DFT results

We ran r2SCAN meta-GGA on WSi$_{3}$ (Pmma) and found that its mean atomic volume is 14.9 Å3/atom.
When ReMnB4 (P-6m2) is calculated with r2SCAN meta-GGA, the maximum local moment m$_{max}$ is 1.02 Bohr magnetons, the spontaneous magnetization is 0.00 T, the spin polarization ratio at the Fermi energy (absolute value) is 0.00 % and the energy advantage of parallel spin alignment over the best alternative arrangement is -31 meV per magnetic atom.
When CaIn$_{2}$O$_{2}$ (P-3m1) is calculated with r2SCAN meta-GGA, the heat of formation is -1.70 eV/atom.
When CrRhAs (P-62m) is calculated with r2SCAN meta-GGA, the mean atomic volume is 14.9 Å3/atom. Experiment gives it a volume of 14.58 Å³/atom (diffraction).
We ran the RPA on the bulk modulus (on r2SCAN's orbitals) on Nb6WBi (I4/mmm) and found that its B$_{0}$ (RPA) is 186 GPa.
We ran r2SCAN meta-GGA on Sr$_{2}$Mg$_{3}$O$_{5}$ (C2/m) and found that its mean atomic volume is 12.7 Å3/atom.
When Co$_{3}$WN$_{5}$ (P6$_{3}$mc) is calculated with r2SCAN meta-GGA (remark: the magnetic order is undecided), the magnetic moment per atom is 0.12 Bohr magnetons per atom.
When CuFeRh2O5 (P63/mmc) is calculated with r2SCAN+U, the μ₀M (noncollinearity allowed) is 0.00 T and the net moment per magnetic atom from an unconstrained noncollinear calculation is 0.00 Bohr magnetons.
When CaHg$_{2}$As$_{2}$ (P-3m1) is calculated with r2SCAN meta-GGA, the shear modulus is 20 GPa and the elastic modulus (E) is 53 GPa.
We ran r2SCAN meta-GGA on Cs$_{2}$Ag$_{4}$CdFe$_{6}$F$_{26}$ (R-3m) (remark: the magnetic order is undecided) and found that its magnetic moment per atom is 0.00 Bohr magnetons per atom.
We ran PBEsol+DMFT at 600 K, paramagnetic on V2SiO4 (Fddd) and found that its largest instantaneous local magnetic moment along one axis from DMFT is 2.98 Bohr magnetons, its largest long-lived local moment of the paramagnet along a single axis from dynamical mean-field theory is 2.91 Bohr magnetons and its E$_{g}$ (DMFT, paramagnetic) is 2.5 eV.
We ran AFQMC on cohesion (with the RPA's size correction) on ZrNbO3N (P21) and found that its E$_{coh}$ (AFQMC) is 7.20 eV/atom and its relative correlation contribution to the cohesive energy is 40 %.
When ordered Ba$_{0.75}$Ca$_{1.25}$Si (Pm) is calculated with r2SCAN meta-GGA, the mean atomic volume is 31.8 Å3/atom.
When Bi$_{2}$GaSnTe$_{6}$ (P-1) is calculated with r2SCAN+rVV10, the density ρ is 6.74 g/cm³, the formation energy with respect to competing phases is 32 meV atom⁻¹, the E$_{coh}$ is 2.92 eV/atom and the N(E$_{F}$) is 0.03 per eV per atom.
We ran r2SCAN meta-GGA on Cu$_{2}$Be$_{2}$O$_{5}$ (Pmna) and found that its mean atomic volume is 9.3 Å3/atom.
We ran r2SCAN+rVV10 on GeWTe$_{3}$ (P1) and found that its density ρ is 7.78 g/cm³, its formation energy with respect to competing phases is 28 meV atom⁻¹, its E$_{coh}$ is 4.06 eV/atom and its N(E$_{F}$) is 0.11 per eV per atom.
When MgCdSi (Pm) is calculated with r2SCAN meta-GGA, the heat of formation is -0.03 eV/atom.
When Rb$_{13}$Fe$_{17}$O$_{32}$ (I-4) is calculated with r2SCAN+U, the E(lowest collinear) − E(noncollinear) is 0.0 meV per magnetic atom, the energy gain of noncollinear order at fixed geometry is 0.0 meV per magnetic atom, the noncoplanar stabilization energy relative to the most stable coplanar or collinear spin configuration is 0.0 meV per magnetic atom, the energy lowering from the trial's own spin structure to the most stable one found, whether collinear or non-collinear is 0.0 meV per magnetic atom, the net moment per magnetic atom from an unconstrained noncollinear calculation is 0.29 Bohr magnetons and the μ₀M (noncollinearity allowed) is 0.06 T.
We ran r2SCAN meta-GGA on GeNbO (P2$_{1}$) and found that its density ρ is 7.06 g/cm³, its formation energy with respect to competing phases is 108 meV atom⁻¹, its E$_{coh}$ is 5.84 eV/atom and its N(E$_{F}$) is 0.27 per eV per atom.
We ran r2SCAN+rVV10 on LaPdCu2 (Cmcm) and found that its shear modulus is 30.7 GPa and its elastic modulus (E) is 83.3 GPa.
When FeInGaAlO$_{6}$ (P3m1) is calculated with r2SCAN+U, the shear modulus is 81 GPa and the elastic modulus (E) is 216 GPa.
We ran r2SCAN meta-GGA on Be$_{2}$B (I4/mcm) (plane: (0 0 1), along: 1 0 0) and found that its ideal strength τ$_{max}$ for (001)[100] shear is 20.6 GPa and its shear strain at maximum shear stress is 20 %.
We ran r2SCAN meta-GGA on Sc$_{2}$HfSi (P-4) and found that its mean atomic volume is 20.7 Å3/atom.
When Sr$_{3}$Nb$_{2}$CS$_{4}$ (C2/c) is calculated with r2SCAN+rVV10, the density ρ is 4.30 g/cm³, the formation energy with respect to competing phases is 81 meV atom⁻¹, the E$_{coh}$ is 5.75 eV/atom and the N(E$_{F}$) is 0.13 per eV per atom.
We ran r2SCAN meta-GGA on the (001) NaCa$_{2}$YFe$_{2}$Nb$_{2}$O$_{12}$ surface (Cc) (remark: may be polar) and found that its surface energy σ is 1.20 J/m^2.
When Mg2TiO4 (P1) is calculated with r2SCAN meta-GGA, the mean atomic volume is 10.7 Å3/atom.
When As$_{4}$TeO$_{13}$ (Imma) is calculated with r2SCAN meta-GGA, the magnetic moment per atom is 0.00 Bohr magnetons per atom.
When V$_{16}$Zn$_{3}$Sn$_{5}$ (P4/mmm) is calculated with r2SCAN meta-GGA, the density ρ is 7.17 g/cm³, the formation energy with respect to competing phases is 78 meV atom⁻¹, the E$_{coh}$ is 4.04 eV/atom and the N(E$_{F}$) is 0.88 per eV per atom.
We ran r2SCAN+rVV10 on Pd$_{2}$SnBi$_{2}$ (P2$_{1}$/m) and found that its magnetic moment per atom is 0.00 Bohr magnetons per atom.
When CaBi2SiO6 (Pna21) is calculated with r2SCAN meta-GGA, the magnetic moment per atom is 0.00 Bohr magnetons per atom.
When IrAlSi (Pnma) is calculated with r2SCAN meta-GGA, the calculated bandgap is 0.00 eV.
When Ca$_{2}$TaTe$_{4}$ (Immm) is calculated with r2SCAN meta-GGA, the maximum local moment m$_{max}$ is 0.58 Bohr magnetons, the spontaneous magnetization is 0.00 T and the energy advantage of parallel spin alignment over the best alternative arrangement is -14 meV per magnetic atom.